{"formula": "CdGa2O4 spinel", "xc": "DFT (r2SCAN)", "lattice constant a [Å]": 8.640, "density [g/cm³]": 6.505, "mean distance to the nearest neighbour [Å]": 2.033, "expt.": "a = 8.57 Å (spinel), density = 6.62 g/cm³ (spinel, X-ray density)"}
{"formula": "2H graphite (C)", "xc": "r2SCAN+rVV10", "lattice constant a [Å]": 2.455, "lattice constant c [Å]": 6.665, "density [g/cm³]": 2.292, "mean distance to the nearest neighbour [Å]": 1.418, "shortest distance from C to its first shell of neighbours [Å]": 1.418, "longest distance from C to its first shell of neighbours [Å]": 1.418, "expt.": "a = 2.46, c = 6.69 Å (graphite, 293 K), density = 3.51 g/cm³ (lonsdaleite)"}
{"formula": "Ge4SnSiN8", "sg": "R3m, no. 160", "case": "(0001) biaxial strain, ε = -0.5%", "xc": "DFT (PBEsol)", "lattice constant a [Å]": 5.823, "lattice constant c [Å]": 14.48, "density [g/cm³]": 6.435, "mean distance to the nearest neighbour [Å]": 1.896, "shortest distance from Si to its first shell of neighbours [Å]": 1.798, "longest distance from Si to its first shell of neighbours [Å]": 1.891}
{"formula": "ordered Mg0.2Zn0.8O", "sg": "Cm, no. 8", "case": "(100) biaxial strain, ε = -1.2%", "xc": "DFT (PBE)", "lattice constant a [Å]": 10.84, "lattice constant b [Å]": 3.237, "lattice constant c [Å]": 7.904, "density [g/cm³]": 4.979, "mean distance to the nearest neighbour [Å]": 1.987, "shortest distance from Zn to its first shell of neighbours [Å]": 1.991}
{"formula": "parkerite-type Pd3Bi2Se2", "xc": "DFT (PBE)", "lattice constant a [Å]": 11.96, "lattice constant b [Å]": 8.569, "lattice constant c [Å]": 8.535, "density [g/cm³]": 9.361, "mean distance to the nearest neighbour [Å]": 2.593, "β of the conventional cell [°]": 133.4, "expt.": "a = 11.748, b = 8.433, c = 8.422 Å (293 K, X-ray powder diffraction, on the paper's own axes)"}
{"formula": "Al2NP", "sg": "P3m1", "case": "-1% biaxial strain in the (0001) plane", "xc": "DFT (r2SCAN)", "lattice constant a [Å]": 3.428, "lattice constant c [Å]": 5.781, "density [g/cm³]": 2.792, "mean distance to the nearest neighbour [Å]": 2.016, "shortest distance from N to its first shell of neighbours [Å]": 1.894, "longest distance from N to its first shell of neighbours [Å]": 2.041}
{"formula": "ZrNb3Si2Ge2", "sg": "Pmm2, no. 25", "case": "(001) biaxial strain, ε = -1.6%", "xc": "DFT (PBEsol)", "lattice constant a [Å]": 3.547, "lattice constant b [Å]": 7.562, "lattice constant c [Å]": 4.869, "density [g/cm³]": 7.264, "mean distance to the nearest neighbour [Å]": 2.602, "shortest distance from Nb to its first shell of neighbours [Å]": 2.585}
{"formula": "B2 CoAl", "sg": "Pm-3m", "xc": "DFT (PBEsol)", "lattice constant a [Å]": 2.823, "density [g/cm³]": 6.345, "mean distance to the nearest neighbour [Å]": 2.444, "expt.": "a = 2.86 Å, density = 6.14 g/cm³ (B2, from lattice parameters)"}
{"formula": "TaPt2Te6", "sg": "C2/m, no. 12", "xc": "DFT (PBEsol)", "lattice constant a [Å]": 20.47, "lattice constant b [Å]": 3.935, "lattice constant c [Å]": 5.756, "density [g/cm³]": 9.575, "mean distance to the nearest neighbour [Å]": 2.709, "β of the conventional cell [°]": 90.29}
{"formula": "TiTaRu2", "sg": "P4/mmm, no. 123", "case": "(001) biaxial strain, ε = -1%", "xc": "DFT (r2SCAN)", "lattice constant a [Å]": 3.064, "lattice constant c [Å]": 6.374, "density [g/cm³]": 11.96, "mean distance to the nearest neighbour [Å]": 2.671, "shortest distance from Ru to its first shell of neighbours [Å]": 2.653, "longest distance from Ru to its first shell of neighbours [Å]": 3.312}
{"formula": "ordered Hf0.5Zr0.5", "sg": "P-6m2, no. 187", "xc": "DFT (PBEsol)", "lattice constant a [Å]": 3.168, "lattice constant c [Å]": 5.064, "density [g/cm³]": 10.17, "mean distance to the nearest neighbour [Å]": 3.124, "shortest distance from Zr to its first shell of neighbours [Å]": 3.124, "longest distance from Zr to its first shell of neighbours [Å]": 3.168}
{"formula": "CoPt3Ge2Si2", "sg": "Pm", "xc": "DFT (PBEsol)", "lattice constant a [Å]": 5.505, "lattice constant b [Å]": 3.550, "lattice constant c [Å]": 5.971, "density [g/cm³]": 12.03, "mean distance to the nearest neighbour [Å]": 2.393, "β of the conventional cell [°]": 90.66}